## ordered In0.5Ga0.5As0.75Sb0.25 (P3m1, No. 156)
r2SCAN+D3(BJ)+SOC results
volume: 26.8 Å³ per atom

## BaSrCuGe (R3m)
r2SCAN+SOC results
volume: 35.6 Å³ per atom

## Bi2Se3 (bismuth selenide) (R-3c, No. 167)
DFT (r2SCAN) results
volume: 31.5 Å³ per atom
measured: Bi2Se3 (R-3m): volume 28.38 Å³/atom (diffraction)

## BSe (boron monoselenide) (R-3m, No. 166), -0.8% biaxial strain parallel to (0001)
DFT (LDA) results
remark: doubtful: the cell may not be fully relaxed
volume: 15.4 Å³ per atom

## Ga7NP6 (I-4m2)
PET-OMAD-S (machine-learned potential) results
volume: 18.6 Å³ per atom

## MgCdSe2 (Pmmn)
DFT (LDA) results
volume: 20.8 Å³ per atom

## La6LuScO2 (Fm-3m), -1% biaxial strain in the (001) plane
r2SCAN+D3(BJ) results
volume: 26.4 Å³ per atom

## Ni2CuAl (Fmmm, No. 69)
hybrid DFT (HSE06) results
volume: 11.3 Å³ per atom

## Ag3NbS2Se2 (Cmm2, No. 35)
vdW-DF3-opt1 results
volume: 27.1 Å³ per atom

## GaPOS3 (P1, No. 1)
DFT (r2SCAN) results
volume: 21.0 Å³ per atom

## Sc2RuNi (P4/mmm)
r2SCAN+rVV10 results
volume: 15.8 Å³ per atom

## HfCuSn (P6_3mc, No. 186)
MACE-MPA-0 (machine-learned potential) results
volume: 18.7 Å³ per atom

## Mn4TlAl (Cmmm)
hybrid DFT (HSE06) results
volume: 12.7 Å³ per atom

## Hg3SSe2 (I-4m2, No. 119)
Stillinger-Weber (force field) results
volume: 27.1 Å³ per atom

## Ag2ZnGeS4 (I-42m)
DFT (LDA) results
volume: 20.2 Å³ per atom

## ordered CaSn0.5Ge0.5Se2 (P2/m, No. 10), -1.5% biaxial strain parallel to (001)
MACE-MPA-0 (machine-learned potential) results
volume: 26.1 Å³ per atom